Calculated properties

MS0 run on tetragonal LaAsO4 in I41/amd, at the lattice parameters of InAsO4 finished: calculated VBM–CBM gap = 5.48 eV
M06-SX run on monoclinic Ag4HClBr2 in P2/m finished: calculated VBM–CBM gap = 1.25 eV
PBEsol+D3(BJ) run on monoclinic Al4Se3S3 in Cm, under uniaxial strain of +1% in the [001] direction, other dimensions fixed finished: calculated VBM–CBM gap = 1.46 eV
HSE06 run on Mg4VPAs6 in Cm finished: calculated VBM–CBM gap = 0.56 eV
HSE06 run on tetragonal PbSiS4 in I-4 finished: calculated VBM–CBM gap = 2.10 eV
r²SCAN+D3(BJ)-ATM run on ilmenite-type SnCaO3, +1% equibiaxial strain in (0001) finished: calculated VBM–CBM gap = 3.64 eV [expt.: unstrained SnCaO3 (R-3): band gap = 4.4 eV (powder, optical absorption)]
PBEsol run on orthorhombic Au6VTa in Cmmm finished: calculated VBM–CBM gap = 0.00 eV
r²SCAN+D3(BJ) run on rhombohedral AsAt3 in R-3 finished: calculated VBM–CBM gap = 1.78 eV
HSE06 run on orthorhombic ZnMgO2 in Pmmn, at a pressure of 12 GPa finished: calculated VBM–CBM gap = 4.63 eV [expt.: Mg0.5Zn0.5O (alloy): band gap = 4.5 eV (film)]
WC run on trigonal HgCdBeSe3 in P3m1, at the lattice parameters of BeCdHgS3 finished: calculated VBM–CBM gap = 0.49 eV
r²SCAN+rVV10 run on tetragonal CuO in P42/mmc, +1.5% equibiaxial strain in (100) finished: calculated VBM–CBM gap = 0.00 eV
HSE06 run on MgCdSe2 in P-4m2, -3.6% biaxial strain in the (001) plane, other dimensions held finished: calculated VBM–CBM gap = 2.69 eV